Computed values

When the orthorhombic barium manganate (110) surface (space group Pnma, orthorhombic) is calculated with r2SCAN meta-GGA, the WF is 5.33 eV. When Hg2Cd3SeS4 (space group Cm) is calculated with HSE06 hybrid DFT, the calculated E_g is 1.14 eV. We ran r2SCAN meta-GGA on the (010) surface of In5Ge (space group Cmmm) and found that its specific surface energy is 0.27 J/m2. When rhombohedral intermetallic Ca3YNi8 (space group R3m, rhombohedral) is calculated with DFT-LDA, the formation energy is -0.30 eV per atom. When monoclinic HgTeSe2 (space group P21/c, monoclinic) is calculated with r2SCAN+rVV10, the theoretical density is 6.97 g/cc, the energy relative to the most stable decomposition products is 51 meV atom⁻¹ and the cohesion energy is 2.25 eV per atom. When triclinic lithium lanthanum tungstate (space group P-1, triclinic) is calculated with HSE06 hybrid DFT, the calculated direct band gap is 5.09 eV and the calculated band-gap energy (incl. SOC) is 4.99 eV. We ran r2SCAN meta-GGA on the triclinic intermetallic W11Al4 (-111) surface (space group P-1, triclinic) and found that its specific surface energy is 2.96 J/m2. When the (001) surface of Ag2Se (space group Pnma) is calculated with r2SCAN meta-GGA, the specific surface energy is 0.31 J/m2. When TaFeB (space group P-62m) is calculated with r2SCAN meta-GGA, the bulk modulus K is 264 GPa. We ran r2SCAN+rVV10 on tetragonal uranium ruthenium antimonide URuSb2 (space group P4/nmm, tetragonal) and found that its largest atom-resolved magnetic moment is 2.24 μ_B, its magnetization is 0.00 T, its modulus of the electron spin polarization P(E_F) is 0.00 % and its energy of the lowest non-ferromagnetic order relative to the ferromagnetic state is -52 meV per magnetic atom. When tetragonal La4GeSe3 (space group I4/mmm, tetragonal) is calculated with DFT (PBEsol), the formation energy is -1.78 eV per atom. When tetragonal zinc indium tin arsenide ZnIn2SnAs4 (space group I-42m, tetragonal) is calculated with HSE06+D3, the calculated direct band gap is 0.72 eV, the calculated band-gap energy (incl. SOC) is 0.60 eV, the theoretical density is 5.73 g/cc and the energy relative to the most stable decomposition products is 6 meV atom⁻¹. When the (100) surface of Cd2SiTe4 (space group I-42m) is calculated with r2SCAN meta-GGA, the specific surface energy is 0.27 J/m2. When tetragonal Ag2HgSiSe4 (space group I-42m, tetragonal) is calculated with a fit to the RPA's screening (on r2SCAN's bands), the inverse screening length is 1.19 Å⁻¹. We ran r2SCAN+U on triclinic silver zinc molybdenum oxide Ag2Zn2Mo3O12 (space group P1, triclinic) and found that its theoretical density is 5.07 g/cc and its energy relative to the most stable decomposition products is 6 meV atom⁻¹. We ran r2SCAN+rVV10 on the rhombohedral yttrium nitride Y2N (10-17) surface (space group R-3m, rhombohedral) and found that its WF is 3.10 eV. We ran PET-MAD, on structures that it relaxed and DFT didn't on the (10-10) surface of Sc2MoO6 (space group P321) (remark: on (10−10), C next to Sc, H to O) and found that its CH4 dissociation final-state energy E_FS (adjacent fragments, ML potential energies and geometries) is 0.29 eV. We ran r2SCAN+rVV10 on rhombohedral intermetallic MgRh3In3 (space group R-3m, rhombohedral) and found that its formation energy is -0.52 eV per atom. When orthorhombic barium thorate (space group Pnma, orthorhombic) is calculated with r2SCAN meta-GGA, the theoretical density is 7.58 g/cc, the energy relative to the most stable decomposition products is 10 meV atom⁻¹ and the cohesion energy is 6.93 eV per atom. Experiment gives BaThO3 (phase not stated) a density of 7.66 g/cm³. We ran a hybrid's calculation of manganese's light (HSE06 ΔSCF on r2SCAN+U's structure, scaled to measurement) on orthorhombic Li3Ca2SbO6 (space group Fddd, orthorhombic) and found that its Mn²⁺ emission energy is 1.663 eV. When the point defect C_{i} in rhombohedral hafnium molybdenum carbide HfMoC2 (space group R3m, rhombohedral) is calculated with r2SCAN meta-GGA, the C–host binding energy for a single guest atom is -3.82 eV, the volume occupied by a single inserted C atom is 8.9 Å3 and the difference in total cell magnetic moment (with minus without one interstitial C atom) is 0.00 μ_B. When monoclinic lithium carbonate is calculated with r2SCAN+rVV10, the formation energy is -2.05 eV per atom. When Li2CO3 (C2/c) is measured, the formation enthalpy is -1215.9 kJ/mol (298 K). We ran r2SCAN meta-GGA on ZnInGaO4 (space group Imma) and found that its theoretical density is 6.47 g/cc, its energy relative to the most stable decomposition products is 50 meV atom⁻¹ and its cohesion energy is 4.43 eV per atom. Measurements on ZnInGaO4 (R-3m) find a density of 6.1 g/cm³ (single crystal, epitaxial film, X-ray reflectivity). We ran r2SCAN meta-GGA on triclinic CrTe8Se7O32 (space group P1, triclinic) and found that its calculated E_g is 1.68 eV.